When trigonal AlAsInP (P3m1, trigonal) is calculated with M06-2X, the calculated direct gap Eg,dir is 3.905 eV.
We ran PBE0 on tetragonal BeCd2S2Se (I-4m2, tetragonal) and found that its calculated direct gap Eg,dir is 2.972 eV.
When tetragonal Ba2OTe (P4/nmm, tetragonal) (sheared by +4.5% between the [001] and [100] axes) is calculated with HSE06 hybrid DFT, the calculated direct gap Eg,dir is 2.630 eV. Measurements on Ba2OTe (P4/nmm) find an optical gap of 2.93 eV (for light polarised perpendicular to c, at an unstated temperature, by optical absorption, on a thin flake of a single crystal).
When monoclinic Cd6S2SeTe3 (Cm, monoclinic) is calculated with DFT (PBEsol) (remark: doubtful: the gap is so narrow that the bands may be crossed or inverted), the calculated direct gap Eg,dir is 0.083 eV.
We ran rev-vdW-DF2 on Hf3SSe5 (P3m1) and found that its calculated direct gap Eg,dir is 1.289 eV.
We ran rVV10 on monoclinic AuPS2 (Pm, monoclinic) (under biaxial strain of +1% in the (100) plane) and found that its calculated direct gap Eg,dir is 0.579 eV.
When monoclinic Bi2FGaO4 (C2/m, monoclinic) is calculated with HSE06 hybrid DFT, the calculated direct gap Eg,dir is 3.439 eV.
We ran GW (G₀W₀@HSE06) on tetragonal AgCd2InS4 (I-42m, tetragonal) (at 6 gigapascals) and found that its calculated direct gap Eg,dir is 2.107 eV.
We ran QSGW on argutite (germanium dioxide) and found that its calculated direct gap Eg,dir is 5.284 eV. Measurements on GeO2 (P42/mnm) find a band gap of 4.68 eV (rutile, 10 K, optical absorption).
When Bi2Se2IBr (Pm) (+1.6% uniaxial strain along [001]) is calculated with DD-r2SCANH, the calculated direct gap Eg,dir is 2.500 eV.
When trigonal rubidium hexafluorohafnate (P-3m1, trigonal) is calculated with DD-r2SCANH, the calculated direct gap Eg,dir is 13.11 eV.
We ran HSE06 hybrid DFT on triclinic As3GeHg2PSi (P1, triclinic) and found that its calculated direct gap Eg,dir is 0.437 eV.
We ran SCAN0 on CsCl-type FH4N (sheared by +1.5% between the [110] and [001] axes) and found that its calculated direct gap Eg,dir is 10.17 eV, its E_strain is 0.109 meV/atom and its τ_shear is 0.399 GPa.
We ran PBEsol+D3(BJ) on InGa2N3 (P3m1) (+2.4% biaxial strain in the (0001) plane, other dimensions held) and found that its calculated direct gap Eg,dir is 0.331 eV.
When tetragonal Ca2F6Mg (I4/mmm, tetragonal) is calculated with HISS, the calculated direct gap Eg,dir is 9.970 eV.
We ran r2SCAN meta-GGA on hexagonal Al5C3N (P63mc, hexagonal) (under biaxial strain of +1% in the (0001) plane) and found that its calculated direct gap Eg,dir is 1.914 eV.
We ran HSE06 hybrid DFT on Mg4ZnO5 (Immm) (-3% biaxial strain in the (010) plane, other dimensions held) and found that its calculated direct gap Eg,dir is 5.982 eV.
We ran DFT-LDA on GaInAl2O6 (P-3m1) and found that its calculated direct gap Eg,dir is 3.020 eV.
When orthorhombic BaF6Sn2 (Immm, orthorhombic) is calculated with OFR2, the calculated direct gap Eg,dir is 3.763 eV.
We ran M06-SX on cubic silver arsenate (P-43n, cubic) (under biaxial strain of +3% in the (001) plane) and found that its calculated direct gap Eg,dir is 1.670 eV. In experiments on Ag3AsO4 (P-43n), the optical gap is 1.55 eV (from a Tauc plot for direct transitions, at an unstated temperature, by diffuse reflectance, on a powder).
When orthorhombic Si7Sn (Pmm2, orthorhombic) (using the GeSi7 cell parameters) is calculated with TASK, the calculated direct gap Eg,dir is 0.699 eV.
When monoclinic CsFH (C2/m, monoclinic) (+0.75% [100] uniaxial strain) is calculated with HSE06 hybrid DFT, the calculated direct gap Eg,dir is 7.363 eV.
We ran r2SCAN meta-GGA on trigonal AlB2Sb3 (P3m1, trigonal) (remark: doubtful: the gap is so narrow that the bands may be crossed or inverted) and found that its calculated direct gap Eg,dir is 0.230 eV.
We ran HSE06 hybrid DFT on orthorhombic Cl5CsMgRb2 (Immm, orthorhombic) and found that its calculated direct gap Eg,dir is 6.035 eV.
We ran r2SCAN meta-GGA on In2GaAsPSb (Cm) (+1.12% shear strain between [100] and [010]) (remark: doubtful: the gap is so narrow that the bands may be crossed or inverted) and found that its calculated direct gap Eg,dir is 0.140 eV.
We ran r2SCANh on rhombohedral selenium (R-3, rhombohedral) and found that its calculated direct gap Eg,dir is 2.006 eV. In experiments on Se (P3221), the smallest direct gap is 1.95 eV (at an unstated temperature).
When orthorhombic MoO8V2 (Cmm2, orthorhombic) is calculated with HSE12, the calculated direct gap Eg,dir is 3.087 eV.
We ran DD-PBE0 on wurtzite-stannite CdCu2Se4Si (+2% [100] uniaxial strain) and found that its calculated direct gap Eg,dir is 1.263 eV.
When monoclinic HRbSn (P21/m, monoclinic) is calculated with HSE06 hybrid DFT, the calculated direct gap Eg,dir is 0.943 eV.
We ran r2SCAN meta-GGA on trigonal GaIO6Pb (P312, trigonal) (under biaxial strain of -0.5% in the (0001) plane) and found that its calculated direct gap Eg,dir is 2.748 eV.
We ran r2SCAN+D3(BJ)-ATM on orthorhombic AgF4Rh (Cmmm, orthorhombic) and found that its calculated direct gap Eg,dir is 1.270 eV.
We ran HSE06 hybrid DFT on CsAlSeS (Ama2) (-0.5% uniaxial strain along [001]) and found that its calculated direct gap Eg,dir is 3.989 eV.